DFT results

compound & space group & system & theory & remark & average volume per atom [Å³ per atom] & experiment \\
\hline
monoclinic Na₆CdSn₂ & C2/m & - & r2SCAN & - & 28.9 & - \\
monoclinic IrCo₃ & C2/m & - & vdW-DF-C09 & - & 11.4 & - \\
cubic PtF₂ (platinum difluoride) & Pa3̄ & - & r2SCAN & - & 13.0 & - \\
HfNb5MoN7 & I4mm & - & PBEsol & - & 10.6 & - \\
tetragonal LaIr₂In₂ & I4/mmm & - & SevenNet-l3i5 (machine-learned potential) & doubtful: it relaxed to a cell whose proportions differ from the given one's by over 8% & 22.6 & - \\
hexagonal VPd₃ & P6₃/mmc & +0.75% biaxial strain in the (0001) plane & r2SCAN & doubtful & 14.6 & unstrained VPd3 (I4/mmm): volume 14.34 Å³/atom (diffraction) \\
tetragonal Sc₂Hf₂CoIrCu₂ & P4̄m2 & +3% biaxial strain in the (100) plane & PBEsol & - & 16.5 & - \\
C2Cl16Si6 & P-1 & - & r2SCAN+D3(BJ) & - & 24.4 & - \\
cubic GeTe & Fm-3m & at 2 GPa & vdW-DF & - & 28.8 & GeTe (Fm-3m) at ambient pressure: volume 27.27 Å³/atom (diffraction) \\
monoclinic In₃GaAl₂N₆ & Pm & Pm order with 50% unlike pairs & r2SCAN & - & 13.0 & - \\
triclinic C₁₀H₆S₂ & P1̄ & at 1 GPa & rVV10 & - & 10.5 & C10H6S2 (P-1) at ambient pressure: volume 11.80 Å³/atom (298 K, diffraction) \\
monoclinic InNbO₄ (indium niobate) & Cc & - & r2SCAN & - & 12.2 & InNbO4 (P2/c): volume 11.96 Å³/atom (diffraction) \\
orthorhombic Pd₃ZnO₆ & Cmmm & -0.5% uniaxial strain along [010] & PET-OMAD-S (machine-learned potential) & - & 10.8 & - \\
tetragonal BaSrCa₄P₂Bi₂ & I4mm & - & HSE06 & - & 36.9 & - \\
Hf5Se4 & I4/m & - & SevenNet-0 (machine-learned potential) & - & 21.7 & - \\
cubic Sn₂MnReO₆ & Fm3̄m & - & PBEsol & doubtful & 11.9 & - \\
tetragonal KCoF₃ (potassium cobalt fluoride) & P4/mmm & - & PBEsol & - & 13.0 & KCoF3 (Pm-3m): volume 13.49 Å³/atom (diffraction) \\
orthorhombic Cu₂GaAlSe₄ & Fmm2 & - & PET-OMat-S (machine-learned potential) & - & 22.4 & - \\
ErZrCo2 & Fm-3m & - & MACE-MPA-0 (machine-learned potential) & - & 17.2 & - \\
monoclinic RuS₄ & C2/c & - & rev-vdW-DF2 & - & 21.5 & - \\
InGaO3 & P61 & -1% uniaxial strain along [0001] & PET-MAD-S 1.6 (machine-learned potential) & - & 15.6 & unstrained InGaO3 (P63/mmc): volume 11.42 Å³/atom (diffraction) \\
Ta5W4Mo & P4/mmm & - & r2SCAN & - & 16.7 & - \\
cubic ZrMnRhGe & F4̄3m & - & PBEsol & - & 14.3 & - \\
monoclinic In₂AlTeSe₂ & Cm & -1% biaxial strain in the (001) plane & PET-OMAD-S+D3(BJ) (machine-learned potential) & - & 27.3 & - \\